Simulation summary

Crystal	Symmetry	Case	Theory	Remark	Result	measured
SnMg₅S₄Te₂	P3m1	-	HSE	-	formation energy -1.07 eV/atom	-
MnSrCl₄	P2/m	spins up-up-down	DD-r²SCANH	-	largest spin moment on one atom 4.635 μB	-
AlMo₂Nb₃	P4/mmm	-	rSCAN	-	calculated band gap 0.00 eV	-
Mn6SSe4Te	P3m1	on the lattice of Zn6SSe4Te	LDA	-	net magnetic moment 2.31 μB/atom	-
Pb6Cd2TeSSe6	I4mm	-	LDA	doubtful: it includes the strain energy of another functional's geometry	formation energy -0.49 eV/atom	-
Mg₆Pb₂Se₄Te₃S	Fmm2	-2% biaxial strain in the (001) plane	GGA-PBEsol	-	energy relative to the unstrained cell 2.264 meV/atom; mean in-plane stress, positive in tension -0.595 GPa	-
ZnTe	P4₂/mnm	+3% shear strain between [110] and [001]	GGA-PBEsol	-	onset of strong absorption (10 per μm) 2.565 eV; reflectance at 589 nm 29.75 %; refractive index at 589 nm 3.381; extinction coefficient at 589 nm 0.238; refractive index at 193 nm 1.248; extinction coefficient at 193 nm 2.366	unstrained ZnTe (cubic, F-43m): refractive index 2.99 (at 633 nm)
ZnAg₂Sm	C2/c	-	GGA-PBEsol	-	net magnetic moment 1.48 μB/atom	-
MnZnF4	P-1	-	PET-OMat-S (machine-learned potential)	not the ground state	bulk modulus 82 GPa	-
MoCoCaSrO₆	P4/n	-	GAM	doubtful: it includes the strain energy of another functional's geometry	energy relative to the I-4 order 1.224 meV/atom	-
H₃CdSBr₃	P1	on the lattice of H3CdSI3	HLE16	-	calculated smallest direct gap 3.748 eV	-
Ni₃Ru₄Ir	P2/m	-	HSE	-	formation energy 0.24 eV/atom	-
trigonal Se	P3121	+3% uniaxial strain along [11-20]	r²SCAN+D3(BJ)	-	volume 27.3 Å³/atom	unstrained Se (P3121): volume 27.26 Å³/atom (diffraction)
PdNiSrSi	R3m	-	HSE	-	density of states within about 0.2 eV of the Fermi level 0.446 states/eV per atom; mean Fermi velocity 7.185 10⁵ m/s	-
PtCu3	Pm-3m	-	rVV10	-	density of states within about 0.2 eV of the Fermi level 0.470 states/eV per atom	-
NbS	P-6m2	+0.75% biaxial strain in the (0001) plane	HSE	-	volume 15.4 Å³/atom	unstrained NbS (P-6m2): volume 15.55 Å³/atom (diffraction)
AuCaAs	I4₁md	-	HSE	doubtful: it includes the strain energy of another functional's geometry	formation energy -0.86 eV/atom	-
C₂HgN₂O₂	Cmce	at 3 GPa	HSE06+BSE	-	binding energy of the lowest direct exciton 1.276 eV; refractive index at 589 nm with excitons 2.008	-
GaAl₆ScN₈	P3m1	-	PET-MAD-S 1.6 (machine-learned potential)	-	formation energy -1.52 eV/atom	-
SrBr₂	P6₃/mmc	-	GGA-PBEsol	-	volume 28.7 Å³/atom	SrBr2 (P4/n): volume 32.22 Å³/atom (diffraction)
NaBiPb2O6	P4mm	-	GGA-PBEsol	doubtful	hole mass (harmonic mean over directions) 1.522 m_e	-
Ba₄As₂O	I4mm	-	r²SCAN	-	calculated band gap 0.99 eV	-
Co₇Mn	P6̄m2	-	TM	doubtful: it includes the strain energy of another functional's geometry	formation energy 0.09 eV/atom	-
Al₂CrMo₃C₂	P3m1	+6.75% shear strain between [1-100] and [11-20]	GGA-PBEsol	-	calculated band gap 0.00 eV	-